DFT results

* D022 VPt₃ in I4/mmm: hybrid DFT (HSE06) density of electronic states g(E) within roughly 0.2 eV on either side of the Fermi level 0.592 states/eV per atom, electron spin polarization in an energy window around EF 55.61 %, highest spin moment of any atom 1.900 Bohr magnetons [experiment: VPt3 (phase not stated): ordered moment 1 μB (for V, 1.7 K, atomically ordered)]
* Mn in R3̄m, -1% isotropic strain within the (0001) plane: DFT (LDA) density of electronic states g(E) within roughly 0.2 eV on either side of the Fermi level 1.341 states/eV per atom, average Fermi velocity 3.160 10⁵ m/s, energy difference ΔE with respect to the unstrained lattice 4.159 meV atom⁻¹, average in-plane stress (σxx + σyy)/2 (tensile > 0) -6.694 GPa
* eta-AuSn4 in Ccce, +1.6% biaxial strain in the (010) plane, other dimensions held: DFT (LDA) density of electronic states g(E) within roughly 0.2 eV on either side of the Fermi level 0.483 states/eV per atom
* NbRe₃ in P4₂/mmc: r²SCAN+SOC density of electronic states g(E) within roughly 0.2 eV on either side of the Fermi level 0.787 states/eV per atom
* Ti4CdC2P in P-6m2, on the lattice of Ti4InC2P: HISS density of electronic states g(E) within roughly 0.2 eV on either side of the Fermi level 0.395 states/eV per atom
* RuPt in Pm3̄m, constrained to the RuAl lattice: hybrid DFT (HSE06) density of electronic states g(E) within roughly 0.2 eV on either side of the Fermi level 0.759 states/eV per atom, average Fermi velocity 6.856 10⁵ m/s
* SnGe₆C in P3m1, under uniaxial strain of +2.25% in the [0001] direction, other dimensions fixed: DFT-PBEsol density of electronic states g(E) within roughly 0.2 eV on either side of the Fermi level 0.275 states/eV per atom, energy difference ΔE with respect to the unstrained lattice 5.482 meV atom⁻¹, uniaxial stress (tension positive) 3.469 GPa
* BaPd₂Ga in R3̄m: DFT (r2SCAN) density of electronic states g(E) within roughly 0.2 eV on either side of the Fermi level 0.456 states/eV per atom, average Fermi velocity 5.418 10⁵ m/s, ħω_p (directional average) 4.787 eV, ωp (basal plane) 5.651 eV, (ρλ)_avg over directions 14.37 10⁻¹⁶ Ω m², in-plane ρλ product 10.58 10⁻¹⁶ Ω m²
* Sn₂Se₃ in R3̄m, constrained to the Sn₂Te₃ lattice: hybrid DFT (HSE06) (remark: doubtful) density of electronic states g(E) within roughly 0.2 eV on either side of the Fermi level 0.300 states/eV per atom
* CoGeN₂ in P6₃/mmc: PBEsol+SOC density of electronic states g(E) within roughly 0.2 eV on either side of the Fermi level 0.798 states/eV per atom
* MgAuZn₂ in I4/mmm, constrained to the MgPdZn₂ lattice: DFT-PBEsol density of electronic states g(E) within roughly 0.2 eV on either side of the Fermi level 0.304 states/eV per atom, average Fermi velocity 9.364 10⁵ m/s, ħω_p (directional average) 8.019 eV, ωp (basal plane) 8.233 eV, intraband plasma frequency ωp (E ∥ c) 7.571 eV, (ρλ)_avg over directions 8.875 10⁻¹⁶ Ω m²
* Sc₄S in R3̄m, under 2 GPa pressure: DFT (r2SCAN) density of electronic states g(E) within roughly 0.2 eV on either side of the Fermi level 1.199 states/eV per atom
* YScAsTe in R3m: HISS density of electronic states g(E) within roughly 0.2 eV on either side of the Fermi level 0.441 states/eV per atom, average Fermi velocity 4.355 10⁵ m/s
* NbRuZn₂ in P4/mmm: DFT (LDA) density of electronic states g(E) within roughly 0.2 eV on either side of the Fermi level 0.665 states/eV per atom, average Fermi velocity 5.014 10⁵ m/s
* TaCrSiC₃ in P3m1: PBEsol+SOC density of electronic states g(E) within roughly 0.2 eV on either side of the Fermi level 0.471 states/eV per atom, highest spin moment of any atom 1.784 Bohr magnetons, maximum absolute site-resolved orbital moment m_orb 0.022 Bohr magnetons
* IrPtAl₂ in P4/mmm: hybrid DFT (HSE06) density of electronic states g(E) within roughly 0.2 eV on either side of the Fermi level 0.164 states/eV per atom, average Fermi velocity 12.78 10⁵ m/s, Voigt–Reuss–Hill shear modulus 116.3 GPa, Young's modulus E in the Hill approximation 298.9 GPa, elastic stiffness c11 367.7 GPa, elastic stiffness c12 181.3 GPa
* MgLaCuZn in F-43m: N12-SX density of electronic states g(E) within roughly 0.2 eV on either side of the Fermi level 0.379 states/eV per atom, average Fermi velocity 5.164 10⁵ m/s
* Ta₂GaC in R3m: vdW-DF2 density of electronic states g(E) within roughly 0.2 eV on either side of the Fermi level 0.383 states/eV per atom, average Fermi velocity 5.014 10⁵ m/s
* Ni₂CuIn in Fm3̄m: hybrid DFT (HSE06) density of electronic states g(E) within roughly 0.2 eV on either side of the Fermi level 0.431 states/eV per atom, average Fermi velocity 7.065 10⁵ m/s
* Mn3Cu in Pm-3m, on the lattice of Mn3Pt: DFT (r2SCAN) density of electronic states g(E) within roughly 0.2 eV on either side of the Fermi level 0.752 states/eV per atom, average Fermi velocity 2.985 10⁵ m/s, electron spin polarization in an energy window around EF -63.38 %, highest spin moment of any atom 3.617 Bohr magnetons
* RhCu2Ga in P4/mmm: BLYP density of electronic states g(E) within roughly 0.2 eV on either side of the Fermi level 0.238 states/eV per atom, average Fermi velocity 6.151 10⁵ m/s
* HfTiFe₄ in F4̄3m: AM05+SOC (remark: doubtful) density of electronic states g(E) within roughly 0.2 eV on either side of the Fermi level 0.822 states/eV per atom, highest spin moment of any atom 1.901 Bohr magnetons, maximum absolute site-resolved orbital moment m_orb 0.047 Bohr magnetons
* FeAl in Imma, +1% isotropic strain within the (001) plane: DFT-PBEsol density of electronic states g(E) within roughly 0.2 eV on either side of the Fermi level 0.799 states/eV per atom, average Fermi velocity 2.953 10⁵ m/s, electron spin polarization in an energy window around EF -37.07 %, highest spin moment of any atom 1.838 Bohr magnetons, energy difference ΔE with respect to the unstrained lattice 2.208 meV atom⁻¹, average in-plane stress (σxx + σyy)/2 (tensile > 0) 2.854 GPa [experiment: unstrained FeAl (Pm-3m): ordered moment 0 μB (for Fe)]
* RhAl₃ in C2/c: DFT (r2SCAN) density of electronic states g(E) within roughly 0.2 eV on either side of the Fermi level 0.364 states/eV per atom